formula & space group & case & functional & remark & result & experiment \\
\hline
high tridymite (silica) & - & (10$\bar{1}$0) in-plane biaxial strain of +1.6% & DFT (PBE) & - & cell volume per atom 18 Å3/atom & unstrained SiO2 (P63/mmc): volume 15.23 Å³/atom (diffraction) \\
ordered AlSe$_{0.75}$S$_{0.25}$ & P3m1, No. 156 & (0001) in-plane biaxial strain of +0.8% & PBE+D3(BJ) & - & elastic strain energy 1.043 meV atom⁻¹; average in-plane stress (tensile positive) 0.919 GPa & - \\
Mg3ZnO4 & R-3m & -0.5% uniaxial strain along [11-20] & MACE-MPA-0 (machine-learned potential) & - & lowest ω$_{opt}$(Γ) (< 0 if imaginary) 113.3 cm^-1 & - \\
Ga$_{4}$AlNAs$_{4}$ & R3m, No. 160 & - & SevenNet-0 (machine-learned potential) & - & ΔE$_{f}$ -0.2 eV/atom & - \\
W & Im-3m & - & r2SCAN meta-GGA & - & cell volume per atom 16 Å3/atom & volume 15.85 Å³/atom (diffraction) \\
YGa$_{2}$Al$_{3}$N$_{6}$ & P3m1, No. 156 & - & DFT (PBE) & - & ΔE$_{f}$ -1.0 eV/atom & - \\
BaTiO2S & P4/mmm & - & DFT (PBEsol) & - & hole effective mass m$_{h}$* harmonically averaged over directions 0.575 m₀; shear modulus (VRH average) 73.95 GPa; E$_{VRH}$ 185.3 GPa; C$_{11}$ 235.6 GPa; C$_{12}$ 155.5 GPa & - \\
ordered Mg$_{0.5}$Hg$_{0.5}$Se & Pm, No. 6 & (001) in-plane biaxial strain of +0.5% & DFT (PBEsol) & - & cell volume per atom 28 Å3/atom & - \\
Rb3NaMg4F12 & Im-3m & - & PET-OMat-S (machine-learned potential) & - & cell volume per atom 14 Å3/atom & - \\
wurtzite InP & P63mc & - & DFT (PBEsol) & - & CBM effective mass 0.04 m₀ & InP (P63mc): electron mass 0.078 m_e (nanostructure, along c, magneto-photoluminescence up to 29 T) \\
Ge$_{2}$BiSb$_{3}$Te$_{8}$ & C222, No. 21 & - & PET-MAD-S 1.6 (machine-learned potential) & - & cell volume per atom 32 Å3/atom & - \\
CsW2N6 & Fd-3m & at 10 GPa & optB88-vdW & - & DOS near E$_{F}$ (about ±0.4 eV) 0.933 states/eV per atom & - \\
MgZn3O4 & Cm & - & DFT (PBE) & - & hole effective mass m$_{h}$* harmonically averaged over directions 0.662 m₀ & - \\
CoNi$_{3}$Si$_{8}$ & P4/mmm, No. 123 & - & MACE-MPA-0 (machine-learned potential) & - & cell volume per atom 13 Å3/atom & - \\
Ge$_{2}$Sb$_{2}$Se$_{2}$Te$_{3}$ & Cm, No. 8 & (001) in-plane biaxial strain of +1.2% & DFT (PBEsol) & - & lattice constant a 13.23 Å; unit cell dimension b 5.908 Å; lattice parameter c 9.335 Å; density 6.028 g cm⁻³; mean nearest-neighbour distance 2.751 Å; minimum distance from Sb to its nearest neighbors 2.839 Å & - \\
MoReS$_{3}$Se & Pmm2, No. 25 & - & rev-vdW-DF2 & - & cell volume per atom 18 Å3/atom & - \\
Ga$_{3}$AlIn$_{2}$N$_{6}$ & P31m, No. 157 & uniaxially strained by +3% along [1$\bar{1}$00] & r2SCAN meta-GGA & - & calculated E$_{gap}$ 1.5 eV & - \\
MgCd4Te5 & I-4m2 & - & DFT (PBEsol) & - & CBM effective mass 0.08 m₀ & - \\
LuY$_{2}$N$_{3}$ & P$\bar{3}$m1, No. 164 & - & DFT (PBEsol) & - & C$_{44}$ 139.7 GPa; Voigt-Reuss-Hill Poisson ratio ν$_{VRH}$ 0.194; longitudinal sound velocity v$_{l}$ (polycrystalline) 6.764 km/s; polycrystalline transverse sound velocity 4.167 km/s; Debye temperature from elastic constants 569.9 K & - \\
rocksalt magnesium sulfide & - & (111)-plane biaxial strain: +2.25%, cell clamped out of plane & DFT (PBEsol) & - & average ε$_{∞}$ 5.490; static refractive index n(0) averaged over directions 2.343; n$_{e}$ − n$_{o}$ -0.009 & unstrained MgS (Fm-3m): refractive index 2.268 (at 589 nm, 298 K); unstrained MgS (rock-salt, Fm-3m): electronic permittivity 5.11 \\
MnZnO$_{2}$ & P3m1, No. 156 & uniaxially strained by +0.8% along [1$\bar{1}$00] & DFT (PBEsol) & not the ground state & magnetization M 1.2 μB per atom & - \\
BiScSTe$_{2}$ & R3m, No. 160 & - & PBE+D3(BJ) & - & shear modulus (VRH average) 28.11 GPa; E$_{VRH}$ 69.77 GPa; C$_{11}$ 87.05 GPa; C$_{12}$ 23.66 GPa; C$_{13}$ 28.34 GPa & - \\
goethite (HFeO$_{2}$) & - & (001) in-plane biaxial strain of -0.75% & DFT (PBE) & not the ground state & cell volume per atom 9 Å3/atom & unstrained HFeO2 (Pnma): volume 8.55 Å³/atom (298 K, diffraction) \\
WMnCo$_{2}$P$_{2}$ & Pmn2$_{1}$, No. 31 & (100) in-plane biaxial strain of +2% & DFT (PBEsol) & - & cell volume per atom 12 Å3/atom & - \\